Mg5ZnO6 [R32], -0.5% isotropic strain within the (0001) plane by PBEsol → E_strain 0.527 meV/atom, average in-plane normal stress (+ tensile, − compressive) -1.324 GPa
GaAl6Sb7 [I-4m2] by r²SCAN → lowest zone-centre optic mode frequency (negative when imaginary) 40.98 cm⁻¹, mean κ_lat (T = 300 K) 39.10 W/mK, lattice thermal conductivity κ⊥ (normal to c) at 300 K 44.72 W/mK, direction-averaged lattice contribution to the thermal conductivity at 300 K with every element isotopically pure 40.21 W/mK
Rb2ZnO2 [Ibam] by PBEsol → calculated energy gap 2.04 eV
GaHBr [Immm] by HSE06 → calculated smallest direct gap 2.869 eV
SrBiBO4 [C2/m] by LDA (remark: doubtful: it includes the strain energy of another functional's geometry) → heat of formation -2.53 eV per atom
PtAu2In [P4/mmm] by HSE06 (remark: doubtful: it includes the strain energy of another functional's geometry) → heat of formation -0.27 eV per atom
GaAl3N4 [P-43m], (001)-plane biaxial strain: +1.5%, cell clamped out of plane by r²SCAN → E_strain 6.370 meV/atom, average in-plane normal stress (+ tensile, − compressive) 6.497 GPa
LiTaPtHg [F-43m] by PBEsol (remark: without LO-TO splitting) → highest phonon wavenumber at q = 0 (without LO–TO splitting) 390 cm⁻¹
In4NAs3 [Amm2], -2.25% isotropic strain within the (001) plane by v2-sregTM → calculated energy gap 0.00 eV
BiSb3Te4S2 [Pm] by HSE06+D3(BJ) → Bi2Te2S–Sb2Te2S mixing energy (R-3m endmembers as reference) 2.562 meV/atom
LuSbI6 [C2], +1% biaxial strain in the (001) plane by r²SCAN+D3(BJ) → E_strain 0.833 meV/atom, average in-plane normal stress (+ tensile, − compressive) 0.312 GPa
HfZrPtSe3STe2 [Cm] by HSE06+D3(BJ) (remark: doubtful: it includes the strain energy of another functional's geometry) → Hf2PtSe3STe2–Zr2PtSe3STe2 mixing energy (Cm endmembers as reference) -2.700 meV/atom
Co2TaSi3 [P-4m2] by HSE06 (remark: without LO-TO splitting) → highest phonon wavenumber at q = 0 (without LO–TO splitting) 389 cm⁻¹
Sc2SbSe [R3m] by LDA → heat of formation -1.31 eV per atom
Hf4CoSi [I422] by MACE-MPA-0 (machine-learned potential) → elastic constant C44 64.62 GPa, ν (Hill average) 0.320, longitudinal sound velocity vl (polycrystalline) 4.276 km s⁻¹, speed of sound (shear waves, polycrystal) 2.201 km s⁻¹, θD from the mean sound velocity 278.8 K
Cu3Se2 [R32] by LAK → density of states within about 0.2 eV of the Fermi energy 0.858 states/eV per atom
Mo2Pd5Ir [Amm2] by PET-OMAD-S (machine-learned potential) → heat of formation -0.06 eV per atom
PbIn4P4Se [R3m], on the lattice of CdIn4P4Se by HSE06 → mean distance to the closest neighbouring atom 2.556 angstrom, ⟨d⟩ from the Pb site to its 4 NNs 2.831 angstrom
HfTaSi2O7 [C2] by HSE06 → density of states within about 0.4 eV of the Fermi energy 0.241 states/eV per atom
Sc2InGaN4 [P2/m] by r²SCAN → heat of formation -1.08 eV per atom
InAl4BSb6 [P3m1] by PBEsol (remark: without LO-TO splitting) → highest phonon wavenumber at q = 0 (without LO–TO splitting) 539 cm⁻¹
Hf2V3Cr [R-3m] by MACE-MPA-0 (machine-learned potential) (remark: doubtful: it relaxed to a cell whose proportions differ from the given one's by over 8%) → heat of formation -0.03 eV per atom
BaK2HfSe3S [P1] by r²SCAN → Voigt–Reuss–Hill shear modulus 10.64 GPa, E_VRH 27.60 GPa, ν (Hill average) 0.297, longitudinal sound velocity vl (polycrystalline) 2.987 km s⁻¹, speed of sound (shear waves, polycrystal) 1.605 km s⁻¹
AgAlTe2 (silver aluminum ditelluride) [P3m1] by MACE-MPA-0+D3(BJ) (machine-learned potential) → Voigt–Reuss–Hill shear modulus 8.33 GPa, E_VRH 23.80 GPa, elastic constant C11 71.77 GPa, elastic constant C12 46.46 GPa, elastic constant C13 41.84 GPa, elastic constant C33 100.4 GPa
WRe2S2Se4 [Cm] by rVV10 → volume per atom 20.4 Å^3/atom
K4ZnNiSe4 [C2/m] by LDA+U (remark: doubtful: the gap is so narrow that the bands may be inverted) → direction-averaged hole mass mh (harmonic mean) 0.614 m_0
Ti2NbGe3 [P-6m2] by PBEsol → room-temperature resistivity 27.5 uOhm cm
Cs2CaCl4 [I4/mmm] by HSE06 → calculated smallest direct gap 6.461 eV
tetragonal silicon(IV) sulfide, (001)-plane biaxial strain: +1.6%, cell clamped out of plane by PBEsol (remark: without LO-TO splitting) → highest phonon wavenumber at q = 0 (without LO–TO splitting) 535 cm⁻¹ [experimental value: unstrained SiS2 (bulk chain structure of edge-sharing tetrahedra, Ibam): highest zone-centre phonon 630 cm⁻¹ (Raman)]
WPd3 [P63/mmc], on the lattice of WRh3 by r²SCAN+rVV10 → density of states within about 0.2 eV of the Fermi energy 0.771 states/eV per atom
Sc2MgO4 [R3m] by MACE-MPA-0 (machine-learned potential) → Voigt–Reuss–Hill shear modulus 53.21 GPa, E_VRH 140.8 GPa, elastic constant C11 222.3 GPa, elastic constant C12 137.9 GPa, elastic constant C13 76.36 GPa, elastic constant C33 188.2 GPa
HgCN2 (mercuric cyanamide) [P2_1/c] by optPBE-vdW → heat of formation 0.42 eV per atom [experimental value: HgCN2 (phase not stated): formation enthalpy 276 kJ/mol, or 0.715 eV/atom (298 K)]